Al2B2N3P in Amm2, no. 38
functional: MACE-MPA-0 (machine-learned potential)
remark: without LO-TO splitting
highest phonon wavenumber at q = 0 (without LO–TO splitting): 742 cm^-1

TiO2 in Pnma, +2% biaxial strain in the (010) plane
functional: PBEsol+U
computed bandgap energy: 3.3 eV
measured: unstrained TiO2 (phase not stated): band gap 3.05 eV (at T above 800 K)

tetradymite-type Sb2SeTe2 in R-3m
functional: LDA
volume per atom: 30 Å³/atom
measured: volume 30.32 Å³/atom (302 K, diffraction)

LaYAl2O6 in I-42m, +1.5% biaxial strain in the (001) plane
functional: PBE
a: 5.397 angstrom
c: 7.519 angstrom
theoretical density: 5.728 g/cm3
average nearest-neighbour interatomic distance: 2.015 angstrom
min. Y–1NN distance: 2.350 angstrom
longest Y bond length in the first coordination shell: 2.350 angstrom